Computed values

Q: What does r2SCAN meta-GGA give for V4SiC2 (Cmcm, No. 63)?
A: The E_f is -0.61 eV atom⁻¹.

Task: estimate the r2SCAN meta-GGA result for Lu5Si3N (P63/mcm).
Answer: total magnetic moment per atom 0.00 Bohr magnetons per atom

Task: estimate the r2SCAN meta-GGA result for TaTi5C5 (Cm, No. 8).
Answer: K0 224 GPa

Measurements on Ga0.25Al0.75N (alloy, wurtzite, P63mc) find a band gap of 5.25 eV (film, 300 K, deep-UV photoluminescence).
Task: estimate the DD-RSH-CAM with spin-orbit coupling result for ordered Ga0.25Al0.75N (Pm, No. 6).
Answer: calculated band gap 5.69 eV

Q: What does derived from a search for surface states (r²SCAN) give for Sc2Ba2O5 (Pbam, No. 55) (remark: may differ on a face or cut of like energy)?
A: The bulk bandgap retention at the surface with a semilocal functional is 90 %.

Task: estimate the r²SCAN+rVV10 result for BiSn2Ga(114) (I-42d, No. 122).
Answer: E_surf 0.64 J m⁻²

Task: estimate the the study of a defect (r²SCAN, against HSE06's band edges) result for a Sb dopant on a Se site in hexagonal zinc monoselenide.
Answer: defect formation energy E_f (EF at midgap, most favorable chemical potentials) 1.03 eV

Q: What does r2SCAN meta-GGA give for C49 hafnium disilicide(001)?
A: The E_surf is 1.51 J m⁻².

Task: estimate the r2SCAN meta-GGA result for Ga3CoEr2 (P6_3/mmc, No. 194).
Answer: shear modulus 65 GPa and Young's modulus 156 GPa

Task: estimate the r2SCAN meta-GGA result for Zn2NiTi3 (P4/mmm, No. 123).
Answer: E_f -0.27 eV atom⁻¹

Q: What does HSE06+D3 give for V8FeCu7O32 (C2/m, No. 12)?
A: The calculated band gap is 1.52 eV.

Task: estimate the r²SCAN+D4 result for IrPrI (P-3m1, No. 164).
Answer: volume 31.6 Å3/atom